Calculated properties

TiRuPt [P63/mmc] by PET-OMAD-S (machine-learned potential) => lowest zone-centre optic mode frequency (negative when imaginary) 84.64 cm⁻¹
orthorhombic Nb-Ni compound NbNi2 [Immm] by r2SCAN+rVV10 => volume per atom 12.7 Å³ per atom
MgHfZnGa [Pmmm], +0.75% biaxial strain in the (010) plane by PBEsol => density of electronic states g(E) within roughly 0.2 eV on either side of the Fermi level 0.338 states/eV per atom, average Fermi velocity 6.270 10⁵ m/s, strain energy per atom 1.091 meV/atom, mean in-plane stress σ_∥ (positive = tensile) 1.350 GPa
orthorhombic AlGa2AsSb2 [Imm2] by PET-OMat-S (machine-learned potential) => formation energy from the elements -0.21 eV atom⁻¹
NiAs-type SnPt [P63/mmc], -1.5% biaxial strain in the (0001) plane by HISS => volume per atom 19.6 Å³ per atom [experimental value: unstrained SnPt (P63/mmc): volume = 19.78 Å³/atom (diffraction)]
rhombohedral ordered SnS0.25Se0.75 [R-3m], -3.6% uniaxial strain along [1-100] by PBEsol (remark: without LO-TO splitting) => highest optical phonon frequency at Γ 203 cm⁻¹
Li2Ga2S3Se [C2], +2.25% shear strain between [001] and [010] by SevenNet-0 (machine-learned potential) => strain energy per atom 0.700 meV/atom, shear stress component 0.467 GPa
hexagonal scandium gallium nitride Sc3GaN [P63/mmc] by r²SCAN => crystallographic density D_x 4.223 g/cm^3, mean nearest-neighbor separation 2.349 angstrom, cell parameter a 6.127 angstrom, c 5.288 angstrom, average distance from the N site to its 6 nearest neighbors 2.171 angstrom
orthorhombic SRO (SrRuO3) [Imma] by r2SCAN+D3(BJ)-ATM => net magnetization 0.40 μ_B/atom [experimental value: SrRuO3 (orthorhombic perovskite, Pnma): saturation moment per atom = 0.32 μB (single crystal, magnetization)]
tetragonal copper silicide Cu4Si [I4/m], +1.5% uniaxial strain along [001] by r2SCAN+rVV10 => volume per atom 11.5 Å³ per atom
tetragonal V-Rh-Zn compound VRhZn [P4/nmm] by r²SCAN => lowest zone-centre optic mode frequency (negative when imaginary) 103.5 cm⁻¹
TiNbGaC [P-3m1] by PBEsol (remark: without LO-TO splitting) => highest optical phonon frequency at Γ 675 cm⁻¹
tetragonal NbCrBa2S4O2 [I4/mmm] by HSE06 (remark: not the ground state; doubtful: the cell and its end members may not have kept one structure) => mixing energy relative to Ba2CrNbO6 and Ba2CrNbS6 in the Fm-3m structure 41.70 meV/atom
tetragonal Sr-Zr-Pd compound SrZrPd2 [P4/mmm] by PBEsol => formation energy from the elements -0.59 eV atom⁻¹
cubic Pt-In compound Pt7In [Fm-3m] by PET-MAD-S 1.6 (machine-learned potential) => lowest zone-centre optic mode frequency (negative when imaginary) 73.16 cm⁻¹
orthorhombic cobalt arsenide Co5As [Cmmm] by PBEsol => formation energy from the elements -0.03 eV atom⁻¹
hexagonal NbZrSiC [P-6m2], on the lattice of ZrNbAlC by HSE06 => density of electronic states g(E) within roughly 0.2 eV on either side of the Fermi level 0.397 states/eV per atom
ZnAgRhH6 [F-43m] by r²SCAN => crystallographic density D_x 6.314 g/cm^3, mean nearest-neighbor separation 1.802 angstrom, cell parameter a 6.671 angstrom, average distance from the Zn site to its 12 nearest neighbors 2.359 angstrom
monoclinic indium disilicate (In2Si2O7) [C2/m], -2% uniaxial strain along [001] by r²SCAN => strain energy per atom 2.291 meV/atom, uniaxial stress σ (positive in tension) -3.010 GPa
orthorhombic Rh-Ag-Cu compound RhAgCu2 [Pmm2] by mBEEF => volume per atom 13.5 Å³ per atom
cubic calcium magnesium germanide CaMgGe [F-43m] by evGW0@r2SCAN => calculated energy gap 1.24 eV
hexagonal Zr-Co-In compound Zr3Co2In3 [P-62m] by MACE-MPA-0 (machine-learned potential) => formation energy from the elements -0.34 eV atom⁻¹
monoclinic Lu4N2O3 [C2/m] by HSE06 => calculated smallest direct gap 3.281 eV
monoclinic silver plumbite (Ag2PbO2) [C2/c], +2.4% biaxial strain in the (010) plane, other dimensions held by PBEsol (remark: without LO-TO splitting) => highest optical phonon frequency at Γ 467 cm⁻¹